Simulation summary

1. ZrS3 (Cmcm), uniaxially strained by +1% along [001]: r2SCAN+D3(BJ) (remark: doubtful) hole effective mass (harmonic mean over directions) 2.019 m_0; vs lab value: unstrained ZrS3 (P21/m): hole mass 0.87 m_e (along b, nano-ARPES)